ordered Al₀.₅In₀.₅GaO₃ [Cm, #8] by DFT (PBE) → effective mass of electrons 0.24 mₑ
rutile tin dioxide [P4₂/mnm, #136] by PET-OMat-S (machine-learned potential) → volume per atom 13 Å³ per atom [experiment: volume = 11.97 Å³/atom (diffraction)]
L12 FeNi₃, at 7.5 GPa by EAM (force field) → lowest zone-center optical phonon frequency (negative if imaginary) 310.3 cm^-1
Pt3Fe3Co2 [P-4m2] by DFT (PBEsol) → volume per atom 13 Å³ per atom
ordered Mg₀.₅Zn₀.₅SnO₃ [R3, #146] by SevenNet-l3i5 (machine-learned potential) → lowest zone-center optical phonon frequency (negative if imaginary) 115.8 cm^-1
ordered W₀.₅Mo₀.₅SSe [Cm, #8], -1.5% biaxial strain in the (100) plane by PET-OMAD-S+D3(BJ) (machine-learned potential) → volume per atom 17 Å³ per atom
PbO, sheet, +1% biaxial strain in its plane by DFT (PBEsol) → ΔE vs. the undeformed cell 0.950 meV/atom, mean normal membrane stress (tension positive) 0.544 N/m
Co₉Mo [P6̄m2, #187] by PET-OMat-S (machine-learned potential) (remark: without LO-TO splitting) → ω_max(Γ) 269 cm^-1
Ho3Co4P4 [Immm] by DFT (PBE) → enthalpy of formation -1.0 eV/atom
sinoite (disilicon dinitride oxide) by r2SCAN meta-GGA → volume per atom 12 Å³ per atom [experiment: volume = 11.70 Å³/atom (diffraction)]
ordered Hf₀.₅Zr₀.₅C [P4/mmm, #123], +1% uniaxial strain along [001] by DFT-LDA → mean density of states in a window of roughly ±0.2 eV centred on E_F 0.143 states/eV per atom, ΔE vs. the undeformed cell 1.831 meV/atom, uniaxial stress (tension positive) 4.895 GPa
PbCsClBr₂ [P4/mmm, #123], -4.5% uniaxial strain along [100], other dimensions held by PET-OMAD-S (machine-learned potential) → ΔE vs. the undeformed cell 15.42 meV/atom, uniaxial stress (tension positive) -3.074 GPa
HgPtSi [F4̄3m, #216] by AM05 → theoretical bandgap 0.0 eV
GaAuLi₂ [F4̄3m, #216] by PET-MAD-S 1.6 (machine-learned potential) → isotropic shear modulus μ (Hill approximation) 28.70 GPa, Hill-averaged Young's modulus 75.03 GPa, single-crystal elastic constant C11 78.49 GPa, single-crystal elastic constant C12 57.96 GPa, single-crystal elastic constant C44 55.36 GPa, Poisson's ratio ν_H in the Hill approximation 0.307
BiCoZr [F4̄3m, #216], +1.5% uniaxial strain along [110] by B3LYP → theoretical bandgap 1.8 eV
2H-tungsten ditelluride, +1.5% biaxial strain in the (0001) plane, other dimensions held by rev-vdW-DF2 → theoretical minimum direct band gap 0.870 eV
ordered NiGe₀.₅Si₀.₅ [P2₁/c, #14] by r2SCAN meta-GGA → volume per atom 13 Å³ per atom
ordered Hf₀.₅Zr₀.₅Se₂, atomically thin sheet by GLLB-SC → orientationally averaged effective hole mass (harmonic average) 0.209 mₑ
O3-ScNaO₂, -1.2% uniaxial strain along [0001] by DFT (PBE) → average strain perpendicular to the loading direction 0.140 %
TlAgTe [Pnma, #62] by HSE06@PBE → theoretical minimum direct band gap 1.206 eV
HfTiCN [Cm, #8] by r2SCAN meta-GGA → volume per atom 11 Å³ per atom
Nb2Se3 [P21/m], +2.4% uniaxial strain along [100] by PET-OMAD-S (machine-learned potential) → volume per atom 20 Å³ per atom [experiment: unstrained Nb2Se3 (P21/m): volume = 20.02 Å³/atom (diffraction)]
CdI2-type magnesium iodide, +1.6% biaxial strain in the (0001) plane, other dimensions held by rVV10 (remark: without LO-TO splitting) → ω_max(Γ) 239 cm^-1
ordered Ta₀.₅Nb₀.₅C [R3̄m, #166], -1% biaxial strain in the (0001) plane by PET-OMat-S (machine-learned potential) → ΔE vs. the undeformed cell 3.673 meV/atom, average in-plane stress (tensile positive) -5.280 GPa
LuS (lutetium monosulfide) [P6₃/mmc, #194] by DFT (PBE) → crystal density 8.623 g/cc, mean distance to the closest neighbouring atom 2.723 Å, a 3.666 Å, length of lattice vector c 6.849 Å, minimum distance from Lu to any other atom 2.723 Å
WMo2 [P-3m1], +2.4% biaxial strain in the (0001) plane by r²SCAN+rVV10 → volume per atom 16 Å³ per atom
ordered W₀.₂₅Mo₀.₇₅S₁.₅Se₀.₅ [Pm, #6], -0.5% uniaxial strain along [010] by PBE0@PBE → theoretical minimum direct band gap 2.569 eV
AlIn₂Sc₃N₆ [Cm, #8] by SevenNet-l3i5+D3(BJ) (machine-learned potential) → lowest zone-center optical phonon frequency (negative if imaginary) 100.7 cm^-1
ReWS₄ [P3̄m1, #164] by PBE+D3(BJ) → enthalpy of formation -0.7 eV/atom
ordered Ge₀.₂₅Si₀.₇₅O₂ [C2, #5], +1.5% biaxial strain in the (001) plane by DFT (PBE) → ΔE vs. the undeformed cell 0.852 meV/atom, average in-plane stress (tensile positive) 0.821 GPa
MgCo6Si6 [P6/mmm] by MACE-MPA-0 (machine-learned potential) → isotropic shear modulus μ (Hill approximation) 91.16 GPa, Hill-averaged Young's modulus 233.8 GPa, single-crystal elastic constant C11 287.6 GPa, single-crystal elastic constant C12 112.5 GPa, single-crystal elastic constant C13 98.75 GPa, single-crystal elastic constant C33 435.4 GPa
HgZnS2 [P3m1], at 1 GPa by r2SCAN meta-GGA → effective mass of electrons 0.12 mₑ